First-principles data

With DFT (PBEsol), we obtain for LiSb3O4Br2 in Amm2 (-2% biaxial strain in the (100) plane) an average volume per atom of 17 Å³/atom.
With MACE-MPA-0 (machine-learned potential), we obtain for bcc iron an average volume per atom of 12 Å³/atom. As measured, Fe (Im-3m) has a volume of 11.84 Å³/atom (diffraction).
Calculations on W3MoSi2 in Fmm2, orthorhombic (under uniaxial strain of -1% in the [100] direction) with DFT (r2SCAN) yield an average volume per atom of 14 Å³/atom.
With PET-OMat-S (machine-learned potential), we obtain for Sr2HfNiO6 in P4/mmm, tetragonal (biaxial ε_∥ = -0.75%, (110) plane) an average volume per atom of 13 Å³/atom.
With r2SCAN+D3(BJ), we obtain for C10H6Se2 in P-1, triclinic (P = 1 GPa) an average volume per atom of 11 Å³/atom. In the lab, C10H6Se2 (P-1) at ambient pressure shows a volume of 12.25 Å³/atom (298 K, diffraction).
Calculations on TiCr5Ga2 in P-4m2 with PET-OMat-S (machine-learned potential) yield an average volume per atom of 13 Å³/atom.
With DFT (PBEsol), we obtain for CuBiOTe in P4/nmm an average volume per atom of 19 Å³/atom.
With PET-OMat-S (machine-learned potential), we obtain for TiMo3W2PtCu in Pm an average volume per atom of 15 Å³/atom.
With DFT (PBEsol), we obtain for In6WO12 in R-3 (+2.4% biaxial strain in the (10-10) plane) an average volume per atom of 13 Å³/atom. Experiment gives unstrained In6WO12 (R-3) a volume of 12.19 Å³/atom (diffraction).
Calculations on B5PAs3Sb in R3m with DFT (PBEsol) yield an average volume per atom of 14 Å³/atom.
With DFT (PBEsol), we obtain for UNi2Ge2 in I4/mmm, tetragonal an average volume per atom of 15 Å³/atom. In the lab, it shows a volume of 15.96 Å³/atom (diffraction).
With DFT (LDA), we obtain for B2 CoGa in Pm-3m (+3.6% uniaxial strain along [001]) an average volume per atom of 11 Å³/atom. In the lab, unstrained CoGa (Pm-3m) shows a volume of 11.92 Å³/atom (diffraction).